GeBiSbS4 in R3m, sheet, 2 layers / rev-vdW-DF2 (remark: doubtful) / ionization potential: 5.8 eV
Bi2O2Se in I4/mmm, (101) surface, 3.7 Å film / HSE06@PBE / ionization potential: 5.6 eV [experiment: Bi2O2Se (I4/mmm): ionisation energy 5.1 eV (n-type, valence band level)]
AlB2P3 in P3m1, (11-20) surface, 8.5 Å film / GGA-PBEsol / ionization potential: 5.2 eV
BeZn2S2Te in Imm2, (010) surface, 7.8 Å film / LAK / ionization potential: 5.0 eV
wurtzite cadmium sulphide, (10-10) surface plane, 3.6 Å thick / HSE06@PBE / ionization potential: 6.4 eV [experiment: CdS (P63mc): ionisation energy 7.26 eV (photoemission)]
orthorhombic germanium monosulfide in Pnma, freestanding sheet, 3-layer / PBE0@PBE / ionization potential: 5.7 eV [experiment: GeS (orthorhombic (GeS-type, Pnma)): ionisation energy 5.7 eV (photoemission)]
CaFCl, freestanding sheet / PBE+D3 (remark: doubtful) / ionization potential: 6.3 eV
magnesium silicon nitride (MgSiN2) in R3m, (11-20) surface plane, 9.2 Å thick / GGA-PBEsol / ionization potential: 4.7 eV
orthorhombic silver indium sulfide, (010) surface plane, 4.1 Å thick / DFT-LDA / ionization potential: 6.2 eV
Zn2SSe in P3m1, (11-20) surface, 5.9 Å film / HSE06 hybrid DFT / ionization potential: 6.7 eV
WMoO6 in Pm, freestanding sheet, 2-layer / GGA-PBE (remark: doubtful) / ionization potential: 8.7 eV
Bi2InSbTe6, freestanding sheet / GGA-PBEsol (remark: doubtful) / ionization potential: 5.1 eV
Sn3Se5S, freestanding sheet / PBE+D3(BJ) (remark: doubtful) / ionization potential: 5.8 eV
GaAlO3 in Pmn21, (100) surface plane, 10.7 Å thick / PBE+D3(BJ) (remark: doubtful: the cells may differ in a second way, such as a distortion that only some of them made, so their differences needn't come from the stated change) / ionization potential: 6.9 eV
α-cristobalite SiO2 in P41212, (001) surface, 6.9 Å film / GGA-PBE / ionization potential: 7.9 eV [experiment: SiO2 (amorphous): ionisation energy 9.4 eV]
GST124 (GeSb2Te4) in R3m, freestanding sheet, 1 layer thick / rev-vdW-DF2 (remark: doubtful) / ionization potential: 5.3 eV
zirconium titanate (ZrTiO4) in P2/c, (001) surface plane, 10.3 Å thick / GGA-PBE / ionization potential: 6.2 eV
MgZn2S3 in P3m1, (11-20) surface, 7.7 Å film / HSE06 hybrid DFT / ionization potential: 6.9 eV
w-indium nitride, (10-10) surface plane, 9.3 Å thick / GGA-PBE / ionization potential: 5.1 eV
Mg2Br3Cl, sheet / rSCAN / ionization potential: 7.1 eV
phosphorus (P), substitutional Sb atom in a sheet, doped with 3.12% antimony / r2SCAN meta-GGA (remark: doubtful) / ionization potential: 6.3 eV
alpha-gallium nitride, (11-20) surface plane, 4.8 Å thick / WC / ionization potential: 5.6 eV [experiment: GaN (P63mc): ionisation energy 7.5 eV (p-type; sum of electron affinity and band gap)]
InAl2NP2 in P3m1, (11-20) surface plane, 3.7 Å thick / DFT-LDA / ionization potential: 5.8 eV
2H-indium arsenide, (10-10) surface plane, 7.5 Å thick / GGA-PBE / ionization potential: 4.9 eV [experiment: InAs (F-43m): ionisation energy 5.42 eV]